Simulation summary

Na2Mg2SbP [Cm] | DFT (PBEsol) | formation energy -0.38 eV/atom
TaNbTeSe7 [P1] | DFT (PBEsol) | formation energy -0.53 eV/atom
Sc2AlGa3 [R-3m] | PET-OMAD-S (machine-learned potential) | formation energy -0.55 eV/atom
Ag2NbAsO6 [R32] | MACE-MPA-0 (machine-learned potential) (remark: doubtful: it relaxed to a cell whose proportions differ from the given one's by over 8%) | formation energy -1.10 eV/atom
Si2SbAs3O14 [P3] | PBE+D2 (remark: doubtful: it includes the strain energy of another functional's geometry) | formation energy -1.46 eV/atom
YSc3In2N6 [C2/m] | MACE-MPA-0 (machine-learned potential) | formation energy -1.13 eV/atom
Sc2AlN3 [Cmc2_1] | DFT (PBE) (remark: doubtful: it includes the strain energy of another functional's geometry) | formation energy -1.60 eV/atom
SrTiGeO5 [P2_1/c] | DFT (r2SCAN) (remark: doubtful: it includes the strain energy of another functional's geometry) | formation energy -2.86 eV/atom
TiTaSi4 [Amm2] | DFT (PBEsol) | formation energy -0.52 eV/atom
TiMoN [I4_1md] | DFT (PBEsol) | formation energy -0.98 eV/atom
AlBNAs [Cm] | DFT (PBEsol) | formation energy -0.36 eV/atom
NaBiS2 [Fdd2] | DFT (PBE) | formation energy -0.73 eV/atom
GeSc2S4 [I-4m2] | DFT-LDA | formation energy -1.56 eV/atom
Li2Ag2Cl3Br [R3m] | PET-OMat-S (machine-learned potential) | formation energy -1.19 eV/atom
berlinite (AlPO4) | DFT (PBE) (remark: doubtful: it includes the strain energy of another functional's geometry) | formation energy -2.55 eV/atom [lab value: formation enthalpy = -1734 kJ/mol, or -2.995 eV/atom (298.15 K, HF solution calorimetry of Juza et al.)]
CaPb3I8 [P-3m1] | r2SCAN+rVV10 | formation energy -1.29 eV/atom
Ti2NbVSi8 [Pmm2] | DFT (PBE) | formation energy -0.45 eV/atom
YInGa3Al3N8 [Pm] | PET-OMat-S (machine-learned potential) | formation energy -0.83 eV/atom
Ga2SeS [P-6m2] | PBEsol+D3(BJ) (remark: doubtful: it includes the strain energy of another functional's geometry) | formation energy -0.60 eV/atom
Cu3AgI4 [P-43m] | WC | formation energy -0.29 eV/atom
TiSnSe4 [P2/m], ultrathin sheet, 1L nanosheet | DFT (PBE) (remark: doubtful: it includes the strain energy of another functional's geometry) | formation energy -0.67 eV/atom
α-PbO | DFT (r2SCAN) (remark: doubtful: it includes the strain energy of another functional's geometry) | formation energy -1.28 eV/atom [lab value: formation enthalpy = -219 kJ/mol, or -1.13 eV/atom (α, tetragonal)]
Mg4CdS5 [I-4m2] | PET-OMAD-S (machine-learned potential) | formation energy -1.26 eV/atom
SnPtS4 [C2/m], ultrathin sheet, 1L nanosheet | DFT-LDA (remark: doubtful: it includes the strain energy of another functional's geometry) | formation energy -0.49 eV/atom
InGaTe2 [R-3m] | DFT (PBE) (remark: doubtful: it includes the strain energy of another functional's geometry) | formation energy -0.23 eV/atom
TiSnS4 [P2/m], ultrathin sheet, 1L nanosheet | PBE+D3(BJ) | formation energy -0.80 eV/atom
HfZr3O8 [C222] | MACE-MPA-0 (machine-learned potential) | formation energy -3.56 eV/atom
Sn2Ge2Se2STe [Pm] | DFT-LDA | formation energy -0.28 eV/atom
HfZrSi2 [Pmc2_1] | DFT (PBEsol) | formation energy -0.96 eV/atom
Cu5Zn [P-3m1] | DFT (PBEsol) | formation energy -0.02 eV/atom
KYAl8 [C2/m] | PET-OMat-S (machine-learned potential) | formation energy -0.10 eV/atom
ZrSnS4 [P2/m] | DFT-LDA (remark: doubtful: it includes the strain energy of another functional's geometry) | formation energy -1.02 eV/atom